Simulation summary

We ran DFT (r2SCAN) on In₂AlGaTe₄ (P1) and found that its cell volume per atom is 32.7 A^3/atom.

We ran hybrid DFT (HSE06) on LaZn₄In (Cmmm) and found that its K_0 is 69 GPa.

When CaLuZn (I4mm) is calculated with DFT-PBEsol, the cell volume per atom is 25.7 A^3/atom.

We ran DFT-PBEsol on GdSnC (P4/nmm) and found that its heat of formation is 0.24 eV atom⁻¹.

When CaIn₂S₃O (Cm) is calculated with DFT (r2SCAN), the theoretical lowest direct bandgap is 2.032 eV.

When In2AlGaS4 (Cm) is calculated with DFT-PBEsol, the cell volume per atom is 23.1 A^3/atom.

When TiGe3C4 (P3m1) is calculated with PET-MAD-S 1.6 (machine-learned potential), the C44 is 76.40 GPa, the Hill-averaged Poisson ratio is 0.229, the longitudinal sound velocity v_l (polycrystalline) is 7.620 km s⁻¹, the shear sound speed (polycrystalline) is 4.520 km s⁻¹ and the Debye temperature (elastic) is 645.9 K.

We ran DFT (r2SCAN) on LiSi₂As₃ (Imm2) and found that its density is 3.704 g cm⁻³, its average nearest-neighbor distance is 2.350 Å, its lattice parameter along the a axis is 3.831 Å, its lattice constant b is 11.73 Å, its cell length c is 5.745 Å and its average of the 4 shortest interatomic distances from the As site is 2.412 Å.

When Hf2V3Mn (R-3m) is calculated with SCAN, the density of states N(E) averaged over approximately E_F ± 0.2 eV is 1.114 states/eV per atom.

We ran WC on CoAuCu (P3m1) and found that its total magnetic moment per atom is 0.57 μB per atom.

We ran DFT (r2SCAN) on Sr2RuInO6 (Fm-3m) (remark: not the ground state; without LO-TO splitting) and found that its highest Γ-point phonon frequency is 829 cm-1.

We ran PET-OMat-S (machine-learned potential) on WP₂ (C2/m) (under biaxial strain of -1.5% in the (100) plane) and found that its softest optical mode frequency at q = 0 (negative if unstable) is 133.8 cm-1.

When AgGaGeSe₄ (I4̄) (under uniaxial strain of +2.4% in the [100] direction, other dimensions fixed) is calculated with GW (G₀W₀@HSE06), the theoretical band gap is 2.50 eV. As measured, unstrained Ag0.5Ga0.5Ge0.5Se2 (alloy, I-42d) has a band gap of 1.85 eV (optical absorption).

When Li2SnGeSe3S (Cm) (-1.6% biaxial strain in the (100) plane) is calculated with PBE0, the theoretical lowest direct bandgap is 3.124 eV.

We ran DFT (r2SCAN) on La₄Ni₃Ir (Pm) and found that its average nearest-neighbor distance around Ir (CN = 3) is 2.432 Å and its average nearest-neighbor distance around Ni (CN = 3) is 2.364 Å.

We ran DFT-PBEsol on MgWN2 (P63mc) and found that its softest optical mode frequency at q = 0 (negative if unstable) is -67.07 cm-1.

When Cs2Li3At5 (C2/m) (+2.4% biaxial strain in the (100) plane) is calculated with optB88-vdW, the strain energy per atom is 2.593 meV/atom and the mean in-plane stress (negative in compression) is 0.380 GPa.

We ran hybrid DFT (HSE06) on AlGaSe₅ (I4̄) and found that its cell volume per atom is 25.3 A^3/atom.

We ran hybrid DFT (HSE06) on SnZn₃Te₄ (P4̄3m) and found that its cell volume per atom is 33.0 A^3/atom.

We ran GFN1-xTB (tight binding) on In5P2As2Sb (R3m) (remark: without LO-TO splitting) and found that its highest Γ-point phonon frequency is 336 cm-1.

We ran PET-OMAD-S+D3(BJ) (machine-learned potential) on Na₂BrCl (P4/mmm) (SL with (m, n) = (1, 1)) and found that its isotropic average of the lattice thermal conductivity tensor at 300 K is 3.561 W m⁻¹ K⁻¹, its lattice thermal conductivity perpendicular to the c axis at 300 K is 3.811 W m⁻¹ K⁻¹, its c-axis κ_lat at 300 K is 3.061 W m⁻¹ K⁻¹ and its Tr(κ_L)/3 at 300 K with zero isotopic mass variance is 3.583 W m⁻¹ K⁻¹.

We ran hybrid DFT (HSE06) on Ti₄NiCu₃ (P4mm) and found that its cell volume per atom is 14.0 A^3/atom.

We ran hybrid DFT (HSE06) on SiGeN₂O (P1) and found that its theoretical band gap is 5.17 eV.

We ran DFT-PBEsol on Ti4PtAg (Cmmm) and found that its K_0 is 153 GPa.

We ran PBEsol+D3(BJ) on BaLi₂AlS₄ (I222) (remark: doubtful: it includes the strain energy of another functional's geometry) and found that its heat of formation is -1.41 eV atom⁻¹.

When LiLuNiSn (F4̄3m) (under biaxial strain of +2% in the (001) plane) is calculated with OFR2, the strain energy per atom is 7.326 meV/atom and the mean in-plane stress (negative in compression) is 3.572 GPa.

We ran DFT (r2SCAN) on Ba₂Sr₂ZnCd (Amm2) and found that its density of states N(E) averaged over approximately E_F ± 0.4 eV is 0.896 states/eV per atom, its maximum zone-centre vibrational frequency of the computational cell is 106.0 cm-1 and its energy relative to the composition-weighted average of Ba₄ZnCd and Sr₄ZnCd in their Cmmm forms is 2.847 meV/atom.

We ran MACE-MPA-0+D3(BJ) (machine-learned potential) on Sr₂KTl₃O₄ (Cm) and found that its K_0 is 35 GPa.

When LaTaO₄ (P4/nbm) is calculated with DFT (r2SCAN), the heat of formation is -3.49 eV atom⁻¹.

We ran hybrid DFT (HSE06) on NaTbO₂ (I4₁/amd) and found that its largest local magnetic moment (spin contribution) is 5.907 μ_B.

When IrCu₂ (Immm) is calculated with r2SCAN-L, the heat of formation is 0.14 eV atom⁻¹.

We ran DFT (r2SCAN) on RbNa₄AuP₂ (R3̄m) and found that its direction-averaged hole mass m_h (harmonic mean) is 0.631 m₀.